DFT results

beta-tin elemental silicon, +2% (001) biaxial strain | DFT (PBE) (remark: without LO-TO splitting) | highest Γ-point phonon frequency: 288 1/cm; vs experiment: unstrained Si (Fd-3m): highest zone-centre phonon = 521 cm⁻¹ (at room temperature, by Raman spectroscopy)
SnGeSeTe [R3m], +1% strain applied along the [0001] axis | DFT (PBE) (remark: without LO-TO splitting) | highest Γ-point phonon frequency: 167 1/cm
α-dirhodium trioxide, (0001) biaxial strain, ε∥ = +3%, ε⊥ = 0 | DFT (PBEsol) (remark: without LO-TO splitting) | highest Γ-point phonon frequency: 558 1/cm
HgZnS2 [P3m1], at 1 GPa | DFT (PBEsol) (remark: without LO-TO splitting) | highest Γ-point phonon frequency: 333 1/cm
Pt3PdGe2Si2 [Pm] | SevenNet-0 (machine-learned potential) (remark: without LO-TO splitting) | highest Γ-point phonon frequency: 351 1/cm
Cd3SeTe2 [P3m1], -3.6% uniaxial strain along [0001] | bond-order (force field) (remark: without LO-TO splitting) | highest Γ-point phonon frequency: 214 1/cm
CdMg2Bi2 [P-3m1] | DFT (PBEsol) (remark: without LO-TO splitting) | highest Γ-point phonon frequency: 202 1/cm
ZrN [P63/mmc] | PET-MAD-S 1.6 (machine-learned potential) (remark: without LO-TO splitting) | highest Γ-point phonon frequency: 630 1/cm
LaRuSi [P4/nmm], (001) biaxial strain, ε∥ = -4.5%, ε⊥ = 0 | DFT (PBEsol) (remark: without LO-TO splitting) | highest Γ-point phonon frequency: 396 1/cm
titanium nitride fluoride [F-43m], fixed HfNF cell | rSCAN (remark: without LO-TO splitting) | highest Γ-point phonon frequency: 442 1/cm
ScAl5N6 [P3m1] | PET-MAD-S 1.6 (machine-learned potential) (remark: without LO-TO splitting) | highest Γ-point phonon frequency: 844 1/cm
PbSnO2 [P4mm], +2% strain applied along the [001] axis | PBE+D3 (remark: without LO-TO splitting) | highest Γ-point phonon frequency: 431 1/cm
ε-titanium(II) hydride | MACE-MPA-0 (machine-learned potential) (remark: doubtful: it relaxed to a cell whose proportions differ from the given one's by over 8%; without LO-TO splitting) | highest Γ-point phonon frequency: 1270 1/cm
high quartz (silicon(IV) oxide), +1% strain applied along the [0001] axis | vdW-DF2 (remark: without LO-TO splitting) | highest Γ-point phonon frequency: 1123 1/cm; vs experiment: unstrained SiO2 (P42/mnm): highest zone-centre phonon = 966.2 cm⁻¹ (Raman)
lead zirconate titanate 50/50 [P4mm], -2% strain applied along the [001] axis | DFT (PBE) (remark: without LO-TO splitting) | highest Γ-point phonon frequency: 736 1/cm
KNbS3 [R3m] | MACE-MPA-0 (machine-learned potential) (remark: without LO-TO splitting) | highest Γ-point phonon frequency: 363 1/cm
Ga3Al2As5 [R3m] | PET-OMat-S (machine-learned potential) (remark: without LO-TO splitting) | highest Γ-point phonon frequency: 366 1/cm
Sn2Si3Ge5 [R3m] | SevenNet-l3i5 (machine-learned potential) (remark: without LO-TO splitting) | highest Γ-point phonon frequency: 328 1/cm
C40 chromium disilicide, under uniaxial strain of +3% in the [0001] direction, other dimensions fixed | SevenNet-0 (machine-learned potential) (remark: without LO-TO splitting) | highest Γ-point phonon frequency: 321 1/cm; vs experiment: CrSi2 (P6222): highest zone-centre phonon = 456 cm⁻¹ (the highest Raman-active mode, at 295 K, by Raman spectroscopy, on a single crystal)
LiBi [P4/mmm] | r2SCAN meta-GGA (remark: without LO-TO splitting) | highest Γ-point phonon frequency: 249 1/cm
cubic perovskite YAlO3 [Pm-3m] | MACE-MPA-0+D3(BJ) (machine-learned potential) (remark: without LO-TO splitting) | highest Γ-point phonon frequency: 776 1/cm
Ba2SnTiO6 [P4/mmm], +4.5% (001) biaxial strain | PET-OMat-S (machine-learned potential) (remark: without LO-TO splitting) | highest Γ-point phonon frequency: 719 1/cm
tetragonal barium metatitanate, (100) biaxial strain, ε∥ = +1%, ε⊥ = 0 | DFT (PBEsol) (remark: without LO-TO splitting) | highest Γ-point phonon frequency: 531 1/cm; vs experiment: unstrained BaTiO3 (P4mm): highest zone-centre phonon = 515 cm⁻¹ (single crystal, Raman)
PbSi5C6 [Cm] | PET-OMAD-S+D3(BJ) (machine-learned potential) (remark: without LO-TO splitting) | highest Γ-point phonon frequency: 919 1/cm
beta-Si3N4 [P63/m] | DFT (PBE) (remark: without LO-TO splitting) | highest Γ-point phonon frequency: 1027 1/cm; vs experiment: highest zone-centre phonon = 1045 cm⁻¹ (beta, ceramic, 300 K, micro-Raman)
Pt10In2CS [Pmmm] | SevenNet-l3i5 (machine-learned potential) (remark: without LO-TO splitting) | highest Γ-point phonon frequency: 264 1/cm
GeSi3 [R3m], at 4 GPa | DFT (PBEsol) (remark: without LO-TO splitting) | highest Γ-point phonon frequency: 514 1/cm; vs experiment: Si0.75Ge0.25 (diamond-type random alloy, Fd-3m): highest zone-centre phonon = 502 cm⁻¹ (film, 300 K, Raman scattering)
SrSn2Sb2 [P-3m1] | SevenNet-l3i5 (machine-learned potential) (remark: without LO-TO splitting) | highest Γ-point phonon frequency: 124 1/cm
IrVO3 [R3c] | SevenNet-0 (machine-learned potential) (remark: not the ground state; without LO-TO splitting) | highest Γ-point phonon frequency: 543 1/cm
Al2NP [R3m] | MACE-MPA-0 (machine-learned potential) (remark: without LO-TO splitting) | highest Γ-point phonon frequency: 638 1/cm
Ru2MoCN2 [P3m1] | PET-MAD-S 1.6 (machine-learned potential) (remark: without LO-TO splitting) | highest Γ-point phonon frequency: 618 1/cm
CuPt-ordered InAlP2 [R3m] | DFT (PBEsol) (remark: without LO-TO splitting) | highest Γ-point phonon frequency: 418 1/cm